{"compound": "WReC2", "space_group": "R-3m", "method": "DFT (r2SCAN)", "calculated band gap [eV]": 0.00, "observed": "WReC2 (cubic): band gap 0 eV (a metal, no gap)"}
{"compound": "cubic Ca2Mg2OF6", "space_group": "Fd-3m", "method": "DFT (r2SCAN)", "calculated band gap [eV]": 4.74}
{"compound": "orthorhombic Ge5Se4S", "space_group": "Cmcm", "method": "HSE06+D3", "calculated band gap [eV]": 0.08}
{"compound": "triclinic Ca2LaYMg2Ta2O12", "space_group": "P1", "system": "start: HSE06", "method": "GW (G0W0@HSE06)", "calculated band gap [eV]": 7.04}
{"compound": "rhombohedral CaFe2O4", "space_group": "R-3m", "method": "hybrid DFT (HSE06)", "calculated band gap [eV]": 2.98, "observed": "CaFe2O4 (orthorhombic, Pnma): band gap 1.9 eV"}
{"compound": "monoclinic AlTi3N5", "space_group": "Pm", "method": "DFT (r2SCAN)", "calculated band gap [eV]": 0.00}
{"compound": "Ca3SnO4", "space_group": "P21/m", "method": "DFT (r2SCAN)", "calculated band gap [eV]": 2.04}
{"compound": "orthorhombic Rb3AuO", "space_group": "Pnma", "method": "hybrid DFT (HSE06)", "calculated band gap [eV]": 1.69}
{"compound": "trigonal SrFe4O7", "space_group": "P-31m", "method": "r2SCAN+U", "calculated band gap [eV]": 2.48}
{"compound": "arsenolite (As4O6)", "space_group": "Fd-3m", "method": "HSE06+D3", "calculated band gap [eV]": 5.42, "observed": "band gap 4.0 eV (senarmontite type)"}
{"compound": "Ge2B2O7", "space_group": "C2/m", "method": "DFT (r2SCAN)", "calculated band gap [eV]": 3.44}
{"compound": "rhombohedral Lu2Sc6AlN9", "space_group": "R-3", "method": "hybrid DFT (HSE06)", "calculated band gap [eV]": 1.11}
{"compound": "CaAg4O3", "space_group": "P-1", "method": "DFT (r2SCAN)", "calculated band gap [eV]": 0.29}
{"compound": "monoclinic Cu4O2(SeO4)F2", "space_group": "C2", "method": "r2SCAN+U", "calculated band gap [eV]": 1.96}
{"compound": "LaNbO4", "space_group": "P21/c", "method": "r2SCANh", "calculated band gap [eV]": 4.63, "observed": "LaNbO4 (C2/c): optical gap 4.35 eV (from a fit that allows for excitons, at an unstated temperature, by diffuse reflectance, on a powder)"}
{"compound": "monoclinic FeNbO2F4", "space_group": "P21", "method": "r2SCAN+U+rVV10", "calculated band gap [eV]": 3.40}